Simulation summary

r²SCAN+rVV10 run on monoclinic Au₂GeTe₂ (space group P2₁/c, No. 14) finished: hole mass (at 2° from [101]) = 0.17 m_e, hole mass (at 10° from [10−1]) = 1.1 m_e, hole mass (along b) = 1.1 m_e
HSE06 run on Ce2TiTaN5 (space group Cmc21) finished: sizes of the largest moments within atomic spheres (Ce) = 0.88 μB
r²SCAN+U run on monoclinic Pr₂ZnMnO₆ (space group C2/m, No. 12) finished: quadrupole coupling size (Mn) = 4.53 MHz, highest NQR line (Mn) = 1.27 MHz
r2SCAN run on tetragonal Fe₃B₂ (space group P4/mbm, No. 127) finished: site moments (B) = -0.07 μB
r²SCAN + SOC run on rhombohedral BaGa₂O(BO₃)₂ (space group R32, No. 155) finished: valence spin splitting = 6 meV, conduction spin splitting = 0.00 meV
r2SCAN run on Ba2AmOsO6 (space group Fm-3m) finished: quadrupole coupling size (O) = 3.29 MHz, highest NQR line (O) = 0.987 MHz
r²SCAN+rVV10 run on trigonal KMgInCl₆ (space group P3̄1c, No. 163) finished: energy above hull = 0.0 meV/atom, cohesive energy = 3.40 eV/atom, density = 2.63 g/cm³
r2SCAN run on orthorhombic InGaRhS₄ (space group Imma, No. 74) finished: plasma frequency = 2.26 eV, rms Fermi velocity = 3.83 ×10⁵ m/s, resistivity times mean free path = 38.3 ×10⁻¹⁶ Ω m², lowest plasma frequency = 1.98 eV, highest plasma frequency = 2.41 eV, resistivity times mean free path along best axis = 32.5 ×10⁻¹⁶ Ω m²
r2SCAN run on monoclinic C₃Se₂Cl₄ (space group P2₁/m, No. 11) finished: r2SCAN gap without the coupling = 1.88 eV
r2SCAN run on La5Ga4 (space group C2/m) finished: interband ε2 (0.5 eV) = 71, interband ε2 (0.75 eV) = 53, interband ε2 (1 eV) = 39, interband ε2 (1.25 eV) = 29, interband ε2 (1.5 eV) = 25, interband ε2 (2 eV) = 22
r²SCAN+rVV10 shifted to the HSE06 gap run on monoclinic Tl₂Cu₂Hf₃Se₈ (space group C2/m, No. 12) finished: calculated onset above band gap = 0.14 eV, onset of direct absorption at 10 per μm = 2.44 eV, direct absorption at 589 nm = 6.4 per μm, efficiency of an ideal solar cell 0.5 μm thick by direct absorption = 27.1 %
r2SCAN run on rhombohedral Ni₃Rh₃Zn (space group R3̄, No. 148) finished: field gradient Vzz (Zn) = 0.77 ×10²¹ V/m², field gradient's asymmetry (Zn) = 0.00, quadrupole coupling size (Zn) = 2.26 MHz, highest NQR line (Zn) = 0.677 MHz
r²SCAN+rVV10 run on SnSe (space group Cmcm) finished: gap slope with pressure = -439 meV/GPa, calculated gap slope with log volume = 6.97 eV, calculated least direct gap slope with log volume = 1.43 eV, hydrostatic bulk modulus = 15.9 GPa [measured: SnSe (alpha-SnSe, GeS type, orthorhombic Pnma): bulk modulus = 31.1 GPa (synchrotron powder XRD in DAC)]
r2SCAN run on Zr2Zn3In (space group Fmmm) finished: mean Bader basin volume (Zr) = 16.5 Å³, mean Bader basin volume (Zn) = 17.8 Å³, mean Bader basin volume (In) = 23.4 Å³
r2SCAN run on monoclinic Zr₄Ga₂S (space group C2/m, No. 12) finished: nearest neighbours (Ga–Ga) = 2.50 Å, nearest neighbours (Zr–S) = 2.51 Å
r2SCAN run on SrLaS2F (space group P4/nmm) finished: mean electron mass = 0.50 electron masses
r2SCAN run on tetragonal Nb₄ZnB (space group P4/mcc, No. 124) finished: mean interband ε2 from 800 to 2500 nm = 46
r²SCAN+rVV10 run on monoclinic Cu₂ZnSnTe₂Se₂ (space group C2, No. 5) finished: shear modulus = 25.1 GPa, Young's modulus = 66.1 GPa, Poisson ratio = 0.32, density = 5.92 g/cm³, hydrostatic bulk modulus = 60.4 GPa, universal anisotropy index = 0.87
r2SCAN run on tetragonal TaNi₅Zn₄ (space group P4/mmm, No. 123) finished: states at the Fermi level = 0.42 per eV per atom
r2SCAN run on tetragonal Mg₅PdPt₄ (space group P4/mmm, No. 123) finished: states at Fermi level with spin-orbit coupling = 0.20 per eV per atom
r²SCAN+rVV10 run on tetragonal BiIn₃Te₂ (space group I4/mmm, No. 139) finished: states at the Fermi level per eV per atom of its element (Bi 6s) = 0.017, states at the Fermi level per eV per atom of its element (Bi 6p) = 0.42, states at the Fermi level per eV per atom of its element (In 5s) = 0.19, states at the Fermi level per eV per atom of its element (In 5p) = 0.16, states at the Fermi level per eV per atom of its element (Te 5s) = 0.019, states at the Fermi level per eV per atom of its element (Te 5p) = 0.22
r2SCAN run on orthorhombic Y₂PtGe₆ (space group Amm2, No. 38) finished: plasma frequency = 4.10 eV, rms Fermi velocity = 7.61 ×10⁵ m/s, resistivity times mean free path = 23.8 ×10⁻¹⁶ Ω m², lowest plasma frequency = 2.41 eV, highest plasma frequency = 5.07 eV, resistivity times mean free path along best axis = 16.1 ×10⁻¹⁶ Ω m²
r2SCAN run on NaLaBe2H8 (space group P-3) finished: electrons per atom (filled shells, La 5d) = 1.6, band centre from the valence band top (filled shells, La 5d) = -1.86 eV, electrons per atom (filled shells, La 4f) = 0.2, band centre from the valence band top (filled shells, La 4f) = -0.51 eV, electrons per atom (filled shells, H 1s) = 1.1, band centre from the valence band top (filled shells, H 1s) = -1.64 eV
r2SCAN run on tetragonal Zr₂CrCoIr₂Al₂ (space group P4̄m2, No. 115) finished: sizes of spin moments (with spin-orbit coupling, Cr) = 3.08 μB, sizes of spin moments (with spin-orbit coupling, Co) = 1.63 μB, net spin moment (with spin-orbit coupling) = 1.38 μB per formula unit
r2SCAN run on tetragonal SrIr₄Zn₈ (space group I4/mmm, No. 139) finished: volume = 15.9 Å³ per atom
HSE06 run on monoclinic KTeO₂F (space group P2₁/c, No. 14) finished: calculated band gap = 5.01 eV
r2SCAN run on orthorhombic EuAuSn (space group Imm2, No. 44) finished: mean Bader basin volume (Eu) = 20.5 Å³, mean Bader basin volume (Au) = 28.7 Å³, mean Bader basin volume (Sn) = 26.6 Å³
r2SCAN run on cubic NbNi₄Cu (space group F4̄3m, No. 216) finished: states at the Fermi level = 0.50 per eV per atom
r2SCAN run on orthorhombic La₂IrCuSn₄ (space group Amm2, No. 38) finished: volume = 24.8 Å³ per atom
r2SCAN run on rhombohedral YSc₂ (space group R3̄m, No. 166) finished: mean Bader basin volume (Y) = 27.4 Å³, mean Bader basin volume (Sc) = 25.1 Å³
r2SCAN run on orthorhombic CaYCuSi₃ (space group Fmmm, No. 69) finished: plasma frequency = 3.48 eV, rms Fermi velocity = 4.82 ×10⁵ m/s, resistivity times mean free path = 20.9 ×10⁻¹⁶ Ω m², lowest plasma frequency = 2.61 eV, highest plasma frequency = 3.93 eV, resistivity times mean free path along best axis = 16.2 ×10⁻¹⁶ Ω m²
r2SCAN run on orthorhombic Y₃Si₄ (space group Cmcm, No. 63) finished: interband ε2 (0.5 eV) = 37, interband ε2 (0.75 eV) = 28, interband ε2 (1 eV) = 24, interband ε2 (1.25 eV) = 26, interband ε2 (1.5 eV) = 33, interband ε2 (2 eV) = 20